Simulation summary

Crystal & Symmetry & experiment & Functional & Calculated band gap [eV] \\
\hline
1T-ZrSe2 & P-3m1 & band gap = 1.18 eV & HSE06 & 1.1 \\
Bi2(SO3)3 & P21/c & - & HSE06 & 4.7 \\
Pt2Bi3Sb & P21 & - & r2SCAN & 0.0 \\
kesterite Ag2ZnGeS4 & I-4 & Ag2ZnGeS4 (tetragonal, I-42m): band gap = 2.5 eV & DD-r²SCANH with spin-orbit coupling & 2.4 \\
gamma-LiAlO₂ & - & - & r²SCAN+rVV10 & 5.5 \\
LiSrGaN₂ & P2₁/c & - & r2SCAN & 2.4 \\
K2U2O7 & P21/c & - & HSE06 & 3.7 \\
Ba3AlO5 & P4/mbm & - & r²SCAN0 & 1.8 \\
β-SnSe & Cmcm & SnSe (phase not stated): band gap = 0.9 eV (indirect, bulk) & HSE06 & 0.5 \\
Ba₅Al₆O₁₄ & Cmc2₁ & - & HSE06 & 5.4 \\
Zn3WN4 & Pmn21 & band gap = 4.0 eV (powder, diffuse reflectance) & TASK & 3.4 \\
Sr₇CoTi₆Ir₂O₂₄ & P1 & - & HSE06 & 1.1 \\